Computed values

According to DFT-PBEsol, the hafnium tantalum titanium nitride Hf₃TaTi₂N₆ in C2/m has a volume of 10.6 Å³/atom.
At the rev-vdW-DF2 level, NbReS4 in P-6m2 shows a volume of 18.4 Å³/atom.
According to GFN1-xTB (tight binding), Ga3AlN4 in P3m1 (+1% uniaxial strain along [0001]) has a volume of 12.9 Å³/atom.
At the DFT-PBEsol level, the indium tungsten oxide In₆WO₁₂ in R3̄ (+0.5% uniaxial strain along [1-100]) shows a volume of 12.3 Å³/atom. Experimentally, unstrained In6WO12 (R-3) has a volume of 12.19 Å³/atom (diffraction).
According to DFT (LDA), BaCd₂CSe in P3m1 (-1% biaxial strain in the (0001) plane) has a volume of 22.1 Å³/atom.
At the DFT-PBE level, the iron cobalt boride Fe₃CoB₄ in Pm (-0.75% biaxial strain in the (001) plane) shows a volume of 7.9 Å³/atom.
According to SevenNet-l3i5 (machine-learned potential), the Ni-Sn compound Ni₃Sn in Pmmn has a volume of 12.9 Å³/atom. When Ni3Sn (Fm-3m) is measured, the volume is 13.37 Å³/atom (diffraction).
At the PBE+U level, perovskite rubidium trifluoromanganate (+2% biaxial strain in the (001) plane) shows a volume of 16.6 Å³/atom.
At the PET-OMat-S (machine-learned potential) level, B2 BePd in Pm-3m shows a volume of 11.3 Å³/atom. In experiments on it, the volume is 11.13 Å³/atom (diffraction).
According to PET-OMat-S (machine-learned potential), Li2AuSn in F-43m has a volume of 17.4 Å³/atom. Experimentally, it has a volume of 16.68 Å³/atom (diffraction).
At the DFT-PBEsol level, delta2-molybdenum mononitride (+0.75% uniaxial strain along [1-100]) shows a volume of 9.8 Å³/atom. As measured, unstrained MoN (P63mc) has a volume of 10.01 Å³/atom (diffraction).
At the PBEsol+D3(BJ) level, AuAgGa2 in Fm-3m (at 12 GPa) shows a volume of 14.9 Å³/atom.
At the DFT (r2SCAN) level, the copper scandium gallium oxide Cu₂ScGaO₄ in Imm2 shows a volume of 11.9 Å³/atom.
At the DFT (LDA) level, rhombohedral germanium(II) telluride (+1.5% uniaxial strain along [11-20]) shows a volume of 26.2 Å³/atom. Experimentally, unstrained GeTe (Fm-3m) has a volume of 27.27 Å³/atom (diffraction).
According to PBE+D3(BJ), MoSeTe in P6₃mc (+0.5% biaxial strain in the (0001) plane) has a volume of 22.0 Å³/atom.
At the DFT-PBEsol level, Hf3Nb3Al6C10 in P-3m1 shows a volume of 11.4 Å³/atom.
At the DFT (LDA) level, the Na-Pt compound Na₂Pt in P6₃/mmc shows a volume of 19.2 Å³/atom.
At the CHGNet 0.3.0 (machine-learned potential) level, ordered Mg₀.₅Zn₀.₅O in R3̄m (+2.4% biaxial strain in the (0001) plane) shows a volume of 10.2 Å³/atom.
At the DFT (r2SCAN) level, the potassium sodium oxide KNaO in F4̄3m shows a volume of 18.1 Å³/atom.
According to SevenNet-0 (machine-learned potential), PtPd2 in I4/mmm (+2% uniaxial strain along [100]) has a volume of 15.6 Å³/atom.
At the DFT-PBE level, AlAs (aluminium arsenide) in Pa3̄ shows a volume of 21.7 Å³/atom. When AlAs (F-43m) is measured, the volume is 22.67 Å³/atom (diffraction).
At the DFT-PBE level, CaSnNP in R3m shows a volume of 18.0 Å³/atom.
According to DFT-PBEsol, Cd3ZnS2Se2 in R3m (+3% biaxial strain in the (11-20) plane) has a volume of 25.8 Å³/atom.
According to DFT-PBEsol, InGaAlN3 in P3m1 (+1.5% biaxial strain in the (0001) plane) has a volume of 12.6 Å³/atom.